Crystal	Symmetry	Theory	Result	measured
ordered ZnTe0.5S0.5	P-4m2	G0W0@r²SCAN	electrons' onset of fast impact ionisation by G0W0 7.5 eV; calculated band gap by G0W0, as the ionisation rates use it 2.27 eV; holes' onset of fast impact ionisation by G0W0 10.9 eV; lifetime of electrons 15 eV above the conduction bottom by G0W0 0.66 fs	ZnTe0.5S0.5 (alloy): band gap = 2.36 eV
MoSeS	P-3m1	G0W0@r²SCAN	electrons' onset of fast impact ionisation by G0W0 3.88 eV; calculated band gap by G0W0, as the ionisation rates use it 1.21 eV; holes' onset of fast impact ionisation by G0W0 4.2 eV; lifetime of electrons 15 eV above the conduction bottom by G0W0 0.49 fs	MoSeS (P3m1): optical gap = 1.78 eV (film, 1 layer, 0 K, photoluminescence of the neutral exciton)
MoTeSe	P-3m1	G0W0@r²SCAN	electrons' onset of fast impact ionisation by G0W0 3.04 eV; calculated band gap by G0W0, as the ionisation rates use it 0.86 eV; holes' onset of fast impact ionisation by G0W0 3.6 eV; lifetime of electrons 15 eV above the conduction bottom by G0W0 0.51 fs	-
Hf2ZrN4	Cmcm	G0W0@r²SCAN	electrons' onset of fast impact ionisation by G0W0 6.14 eV; calculated band gap by G0W0, as the ionisation rates use it 0.71 eV; holes' onset of fast impact ionisation by G0W0 4.2 eV; lifetime of electrons 15 eV above the conduction bottom by G0W0 0.74 fs	-
ordered CdSe0.875S0.125	F-43m	G0W0@r²SCAN	electrons' onset of fast impact ionisation by G0W0 7.51 eV; calculated band gap by G0W0, as the ionisation rates use it 1.70 eV; lifetime of electrons 15 eV above the conduction bottom by G0W0 0.65 fs	-
Sr4Bi2O	I4mm	G0W0@r²SCAN	electrons' onset of fast impact ionisation by G0W0 4.97 eV; calculated band gap by G0W0, as the ionisation rates use it 1.92 eV; holes' onset of fast impact ionisation by G0W0 9.7 eV; lifetime of electrons 15 eV above the conduction bottom by G0W0 0.40 fs	-
Ca2Mg2As2O	I4/mmm	G0W0@r²SCAN	electrons' onset of fast impact ionisation by G0W0 6.39 eV; calculated band gap by G0W0, as the ionisation rates use it 2.35 eV; lifetime of electrons 15 eV above the conduction bottom by G0W0 0.45 fs	-
CuAu-type In0.5Ga0.5As	-	G0W0@r²SCAN	electrons' onset of fast impact ionisation by G0W0 5.65 eV; calculated band gap by G0W0, as the ionisation rates use it 0.64 eV; holes' onset of fast impact ionisation by G0W0 4.1 eV; lifetime of electrons 15 eV above the conduction bottom by G0W0 0.54 fs	In0.5Ga0.5As (alloy): band gap = 0.8 eV (polycrystal, 100 K, direct, n = 5e16 to 2.5e18 cm-3, photoconductivity)
ZrSiO4	I41/amd	G0W0@r²SCAN	electrons' onset of fast impact ionisation by G0W0 10.3 eV; holes' onset of fast impact ionisation by G0W0 17.7 eV; lifetime of electrons 15 eV above the conduction bottom by G0W0 1.69 fs; calculated band gap by G0W0, as the ionisation rates use it 7.30 eV	band gap = 7.1 eV (estimate from synchrotron-excited luminescence spectra)
NaSCN	Pnma	G0W0@r²SCAN	electrons' onset of fast impact ionisation by G0W0 9.05 eV; calculated band gap by G0W0, as the ionisation rates use it 7.09 eV; holes' onset of fast impact ionisation by G0W0 14.0 eV; lifetime of electrons 15 eV above the conduction bottom by G0W0 1.11 fs	-
WS2	R3m	G0W0@r²SCAN	electrons' onset of fast impact ionisation by G0W0 4.38 eV; calculated band gap by G0W0, as the ionisation rates use it 1.29 eV; holes' onset of fast impact ionisation by G0W0 5.2 eV; lifetime of electrons 15 eV above the conduction bottom by G0W0 0.51 fs	optical gap = 2.07 eV (3R)
KSbP2Se6	P21	G0W0@r²SCAN	electrons' onset of fast impact ionisation by G0W0 5.39 eV; calculated band gap by G0W0, as the ionisation rates use it 2.96 eV; holes' onset of fast impact ionisation by G0W0 4.2 eV; lifetime of electrons 15 eV above the conduction bottom by G0W0 0.56 fs	-
Mg3SeS2	Cc	G0W0@r²SCAN	electrons' onset of fast impact ionisation by G0W0 9 eV; calculated band gap by G0W0, as the ionisation rates use it 5.07 eV; holes' onset of fast impact ionisation by G0W0 11.1 eV; lifetime of electrons 15 eV above the conduction bottom by G0W0 0.67 fs	-
Y2MoO3(SeO3)3	P-1	G0W0@r²SCAN	electrons' onset of fast impact ionisation by G0W0 9.46 eV; calculated band gap by G0W0, as the ionisation rates use it 5.04 eV; holes' onset of fast impact ionisation by G0W0 10.6 eV; lifetime of electrons 15 eV above the conduction bottom by G0W0 1.47 fs	-
HfSnO4	Cmmm	G0W0@r²SCAN	electrons' onset of fast impact ionisation by G0W0 10.99 eV; calculated band gap by G0W0, as the ionisation rates use it 4.71 eV; holes' onset of fast impact ionisation by G0W0 16.1 eV; lifetime of electrons 15 eV above the conduction bottom by G0W0 2.02 fs	-
ScIn2Cl5	C2/c	G0W0@r²SCAN	electrons' onset of fast impact ionisation by G0W0 7.07 eV; calculated band gap by G0W0, as the ionisation rates use it 4.23 eV; holes' onset of fast impact ionisation by G0W0 15.0 eV; lifetime of electrons 15 eV above the conduction bottom by G0W0 0.73 fs	-
Li2HgSiSe4	I-42m	G0W0@r²SCAN	electrons' onset of fast impact ionisation by G0W0 7.08 eV; calculated band gap by G0W0, as the ionisation rates use it 2.65 eV; holes' onset of fast impact ionisation by G0W0 4.2 eV; lifetime of electrons 15 eV above the conduction bottom by G0W0 0.74 fs	-
HgSi8S	R3m	G0W0@r²SCAN	electrons' onset of fast impact ionisation by G0W0 5.32 eV; calculated band gap by G0W0, as the ionisation rates use it 1.45 eV; holes' onset of fast impact ionisation by G0W0 4.9 eV; lifetime of electrons 15 eV above the conduction bottom by G0W0 0.49 fs	-
ordered GaSb0.25As0.75	P-43m	G0W0@r²SCAN	electrons' onset of fast impact ionisation by G0W0 5.5 eV; calculated band gap by G0W0, as the ionisation rates use it 0.89 eV; holes' onset of fast impact ionisation by G0W0 4.5 eV; lifetime of electrons 15 eV above the conduction bottom by G0W0 0.54 fs	GaSb0.25As0.75 (alloy, F-43m): band gap = 1.08 eV (film, 300 K, photoemission)
K2BeO2	P21/c	G0W0@r²SCAN	electrons' onset of fast impact ionisation by G0W0 11.01 eV; calculated band gap by G0W0, as the ionisation rates use it 5.93 eV; lifetime of electrons 15 eV above the conduction bottom by G0W0 1.73 fs	-
MgZrI6	P-31c	G0W0@r²SCAN	electrons' onset of fast impact ionisation by G0W0 5.86 eV; calculated band gap by G0W0, as the ionisation rates use it 3.28 eV; holes' onset of fast impact ionisation by G0W0 11.7 eV; lifetime of electrons 15 eV above the conduction bottom by G0W0 0.83 fs	-
Bi2InO4F	C2/m	G0W0@r²SCAN	electrons' onset of fast impact ionisation by G0W0 8.03 eV; calculated band gap by G0W0, as the ionisation rates use it 3.77 eV; holes' onset of fast impact ionisation by G0W0 8.7 eV; lifetime of electrons 15 eV above the conduction bottom by G0W0 1.08 fs	-
Sr(N3)2	Fddd	G0W0@r²SCAN	electrons' onset of fast impact ionisation by G0W0 11.38 eV; calculated band gap by G0W0, as the ionisation rates use it 7.01 eV; holes' onset of fast impact ionisation by G0W0 15.6 eV; lifetime of electrons 15 eV above the conduction bottom by G0W0 1.86 fs	-
InAlTe2	I4/mcm	G0W0@r²SCAN	electrons' onset of fast impact ionisation by G0W0 5.34 eV; calculated band gap by G0W0, as the ionisation rates use it 0.63 eV; holes' onset of fast impact ionisation by G0W0 4.1 eV; lifetime of electrons 15 eV above the conduction bottom by G0W0 0.50 fs	-